1. orthorhombic Ba5Bi2O2 in Ima2, No. 46: r²SCAN electronic permittivity by r2SCAN 7.50
2. zinc-blende CdTe in F-43m: r²SCAN electronic permittivity by r2SCAN 7.52 [lab value: electronic permittivity 7.1 (zincblende, 300 K)]
3. CsBiO2 in C2/c: r²SCAN electronic permittivity by r2SCAN 3.62
4. cubic Cs2LiIr(CN)6 in Fm-3m, No. 225: r²SCAN electronic permittivity by r2SCAN 2.60
5. Cu2ZnSnS4 in I-42m: r²SCAN electronic permittivity by r2SCAN 9.40 [lab value: Cu2ZnSnS4 (I-4): electronic permittivity 7 (room-temperature ellipsometry)]
6. orthorhombic ordered Ga0.5Al0.5N in Pna21, No. 33: r²SCAN electronic permittivity by r2SCAN 4.75 [lab value: Ga0.5Al0.5N (alloy, P63mc): electronic permittivity 4.4 (film, in the basal plane, infrared ellipsometry)]
7. tetragonal CsAcNb2O7 in P4/mmm, No. 123: r²SCAN electronic permittivity by r2SCAN 4.18
8. monoclinic Sb2AsSe2 in C2/m, No. 12: r²SCAN electronic permittivity by r2SCAN 18.61
9. tetragonal Cu2AlBS4 in I-4, No. 82: r²SCAN electronic permittivity by r2SCAN 6.81
10. tetragonal Zn4BeS5 in I-4, No. 82: r²SCAN electronic permittivity by r2SCAN 5.34
11. tetragonal ordered Mg0.2Zn0.8Se in I-4, No. 82: r²SCAN electronic permittivity by r2SCAN 5.88
12. cubic YSc3O6 in Ia-3, No. 206: r²SCAN electronic permittivity by r2SCAN 4.15
13. hexagonal lanthanum oxysulfide in P-3m1, No. 164: r²SCAN electronic permittivity by r2SCAN 4.88 [lab value: electronic permittivity 4.67]
14. tetragonal Li2HgSiO4 in I-42m, No. 121: r²SCAN electronic permittivity by r2SCAN 3.68
15. CaPtTeO6 in P312: r²SCAN electronic permittivity by r2SCAN 4.25
16. hexagonal perovskite Ba5Nb4O15: r²SCAN electronic permittivity by r2SCAN 4.64
17. Ba2InNbO6 in Fm-3m: r²SCAN electronic permittivity by r2SCAN 4.53
18. monoclinic CaMoN3 in C2/m, No. 12: r²SCAN electronic permittivity by r2SCAN 8.71
19. monoclinic BiScO4 in P2/c, No. 13: r²SCAN electronic permittivity by r2SCAN 5.40
20. α-zirconium sulfate: r²SCAN electronic permittivity by r2SCAN 3.28
21. trigonal La3Zn3Ge2SbO14 in P3, No. 143: r²SCAN electronic permittivity by r2SCAN 3.76
22. cubic BiRhTe in P213, No. 198: r²SCAN electronic permittivity by r2SCAN 31.89
23. tetragonal KAlTe2 in I4/mcm, No. 140: r²SCAN electronic permittivity by r2SCAN 5.71
24. monoclinic BaTe4O9 in C2/c, No. 15: r²SCAN electronic permittivity by r2SCAN 4.07